At the MACE-MPA-0 (machine-learned potential) level, HfTaNbRu3 [P4mm, No. 99] shows a shear modulus (Hill average) of 44.09 GPa, a Young's modulus (Hill average) of 122.2 GPa, an elastic constant C11 of 266.4 GPa, an elastic constant C12 of 128.0 GPa, an elastic constant C13 of 153.8 GPa and an elastic constant C33 of 210.2 GPa.

According to MACE-MPA-0 (machine-learned potential), Hf5Ru3 [P4/mmm, No. 123] has a lowest optical phonon at the zone centre (negative if imaginary) of 43.16 cm⁻¹.

According to HISS, Bi3S3O2 [I4/mmm] (+3% uniaxial strain along [100]) has a theoretical smallest direct gap of 0.848 eV.

According to optB88-vdW, MgCdZnSe2S [C2, No. 5] has a mean electron effective mass of 0.14 electron masses.

At the PBEsol level, MoCo3Si4 [R3, No. 146] shows a density of states within about 0.2 eV of the Fermi level of 0.749 states/eV per atom, a shear modulus (Hill average) of 95.84 GPa, a Young's modulus (Hill average) of 249.9 GPa, an elastic constant C11 of 341.4 GPa, an elastic constant C12 of 127.8 GPa and an elastic constant C13 of 154.3 GPa.

According to rSCAN, Mg3Te2S [Cc] (-0.75% biaxial strain in the (001) plane) has a theoretical band gap of 2.9 eV.

At the r2SCAN level, hcp Ru [P63/mmc, No. 194] (ε_[11-20] = -3%, uniaxial) shows a volume of 13 Å³ per atom. Experimentally, unstrained Ru (P63/mmc) has a volume of 13.57 Å³/atom (diffraction).

According to HSE06, YW2Si2C [P4/mmm, No. 123] has a density of states within about 0.2 eV of the Fermi level of 0.282 states/eV per atom.

According to HSE06, Lu4NO3 [Pm-3m, No. 221] (cell parameters taken from Sc4NO3) has a density of states within about 0.2 eV of the Fermi level of 0.179 states/eV per atom.

At the LDA level, PbCdSSe [P63mc, No. 186] (at 1 GPa) (remark: without LO-TO splitting) shows a highest zone-center phonon frequency of 237 cm⁻¹.

At the r2SCAN level, ordered LaCuGe0.5Sn0.5 [P-6m2, No. 187] shows a shear modulus (Hill average) of 43.00 GPa, a Young's modulus (Hill average) of 108.6 GPa, an elastic constant C11 of 151.1 GPa, an elastic constant C12 of 52.66 GPa, an elastic constant C13 of 50.81 GPa and an elastic constant C33 of 94.21 GPa.

According to PBEsol, SrAuSi2P3 [P21/m, No. 11] has a bulk modulus of 44 GPa.

At the rev-vdW-DF2 level, ordered InSbSe0.5S0.5Te2 [P2/m, No. 10] (remark: doubtful: it includes the strain energy of another functional's geometry) shows a formation energy of -0.2 eV per atom.

According to HISS, Li2Cu2TiS4 [I-42m] has a lowest optical phonon at the zone centre (negative if imaginary) of 82.23 cm⁻¹.

According to PBEsol, ε-Ag3Sn has a theoretical band gap of 0.0 eV. Experiment gives it a band gap of 0 eV (a metal, no gap).

According to HSE06, IrO2 [P42/mnm] (+1% uniaxial strain along [100]) has a density of states within about 0.2 eV of the Fermi level of 0.376 states/eV per atom, an energy relative to the unstrained cell of 0.420 meV/atom and a uniaxial stress, positive in tension of 1.299 GPa.